According to DFT-PBEsol, BaSF [No. 12] has a theoretical smallest direct gap of 2.405 eV. In experiments on it, the band gap is 2.7 eV (optical reflectance).
At the DFT (r2SCAN) level, LaLu₃Se₄F₄ [No. 44] shows a static relative permittivity of 24.8.
At the OFR2 level, SrSbBiO6 [P312] (+1.5% uniaxial strain along [11-20]) shows an E_strain of 1.385 meV/atom and a uniaxial stress σ (positive in tension) of 2.005 GPa.
At the vdW-DF-cx level, ZrZnGa [F-43m] shows a formation energy of -0.21 eV per atom.